First-principles data

Compound  Symmetry  Case  Method  Remark  Result  expt.
HfZrGe2O8  I-4, no. 82  Ga_Ge defect (site 2 of 2), doped with 25% gallium  DFT-PBEsol  -  net spin magnetisation per cell 1 μB; highest spin moment of any atom 0.098 μB  -
HfZr2N3  P-3m1  (10-10) surface, 8.4 Å film  WC  -  D(E) averaged from about 0.2 eV below to about 0.2 eV above E_F 0.491 states/eV per atom  -
simple cubic germanium  -  -  DFT-PBE  -  unit-cell parameter a 2.711 Å; density 6.053 g/cm³; average nearest-neighbor distance 2.711 Å; mean interatomic distance between germanium and its 6 nearest neighbouring atoms 2.711 Å  Ge (fcc, Fd-3m): density = 5.32 g/cm³ (293 K)
AuIn2Sn2(010)  Fmm2, no. 42  slab thickness = 9.7 Å  DFT-PBEsol  -  D(E) averaged from about 0.2 eV below to about 0.2 eV above E_F 0.442 states/eV per atom  -
Bi2GeO5  Cmc2_1, no. 36  Si_Ge defect, substituted fraction x = 1/4  DFT-r2SCAN  -  unit-cell parameter a 15.60 Å; lattice constant b 5.512 Å; unit-cell parameter c 5.397 Å; average of the 4 shortest interatomic distances from the doping site 1.642 Å; per-atom volume change ΔV/V_0 -0.988 %  -
MgSiAs2  Pna21  (010) surface, 4.2 Å film  HSE06@PBE  -  calculated minimum vertical band gap 2.070 eV  bulk MgSiAs2 (I-42d): band gap = 1.83 eV
InB5N6  P31m  -  PET-MAD-S 1.6 (machine-learned potential)  -  enthalpy of formation -0.9 eV atom⁻¹  -
PtNiAl3  P3m1  -  DFT-PBE  -  elastic stiffness constant C33 285.1 GPa; elastic stiffness constant C44 81.93 GPa; VRH Poisson's ratio 0.266; v_L (polycrystal) 5.770 km/s; polycrystalline shear wave velocity 3.259 km/s; θ_D from elastic constants 436.2 K  -
Zn2SnSiN4  Pc, no. 7  -  DFT-r2SCAN  -  density 5.863 g/cm³; average nearest-neighbor distance 1.857 Å; unit-cell parameter a 5.259 Å; lattice constant b 5.550 Å; unit-cell parameter c 8.333 Å; conventional unit cell angle β 129.0 °  -
Ni2Ge  Pnma  -  DFT-PBE  -  D(E) averaged from about 0.4 eV below to about 0.4 eV above E_F 0.493 states/eV per atom  -
NiIn4  Ccce  -  DFT-PBE  doubtful: it includes the strain energy of another functional's geometry  enthalpy of formation 0.0 eV atom⁻¹  -
Mg3ZnIn2(010)  P-62m, no. 189  slab thickness = 14.9 Å  DFT-r2SCAN  -  surface energy per unit area 0.6 J/m^2  -
HfSSe  -  V_Se⁰ defect in a sheet, simulation box of 36 atoms  DFT-HSE06  doubtful: the step to a band edge, which was taken from another method's bands, may not hold here  calculated energy gap between occupied and unoccupied states 0.181 eV  -
BaTiO3 (barium titanate)  Cmm2, no. 35  V_O⁰ defect (5-fold site), biaxially strained by +2.4% in the (110) plane, cell of 40 atoms  DFT-PBE  doubtful: the moment doesn't fit the electron count, so bands are partly filled on this k-mesh  calculated largest eigenvalue gap in the neighborhood of the Fermi level 1.517 eV; calculated energy gap between occupied and unoccupied states 0.000 eV  undoped BaTiO3 (perovskite, P4mm): band gap = 3.22 eV
Bi2Te2S  R-3m, no. 166  isolated sheet, 2-layer  r2SCAN+rVV10  -  ionization energy 5.3 eV  -
In4N3Cl3(010)  Cm, no. 8  slab thickness = 7.6 Å  PBEsol+D3(BJ)  doubtful: it includes the strain energy of another functional's geometry  surface energy per unit area 0.6 J/m^2  -
YAgSb2(100)  P4/nmm, no. 129  slab thickness = 4.3 Å  DFT-PBEsol  -  calculated band gap 0.0 eV  -
MnFe2Ni3  Pmmm, no. 47  -  PET-OMat-S (machine-learned potential)  -  enthalpy of formation 0.0 eV atom⁻¹  -
SnSiGe2(11-20)  R3m, no. 160  4.2-Å-thick slab passivated with hydrogen  LAK  -  E_vac − E_CBM 2.9 eV  -
TiReFeCo(110)  P4mm, no. 99  slab thickness = 6.2 Å  DFT (LDA)  -  average nearest-neighbor distance 2.379 Å; geometric slab thickness excluding atomic radii 4.390 Å; closest atom–atom distance 2.334 Å  -
Cd2ZnSeTe2(010)  Imm2, no. 44  slab thickness = 6.5 Å  DFT-PBE  -  E_vac − E_CBM 3.8 eV  -
rock salt cadmium telluride(110)  Fm-3m, no. 225  slab thickness = 8.6 Å  DFT (LDA)  -  D(E) averaged from about 0.2 eV below to about 0.2 eV above E_F 0.227 states/eV per atom  -
GeSi3  P3m1  P substituting for Si (site 5 of 9), 1 in 27  DFT-r2SCAN  -  substitution energy E_sub 0.5 eV  -
Ga2Al2SnO8  C2/m, no. 12  V_Al⁰ defect, 39-atom simulation cell, with respect to the elemental phases  BLYP+D3(BJ)  doubtful: it includes the strain energy of another functional's geometry  defect formation energy 13.0 eV  -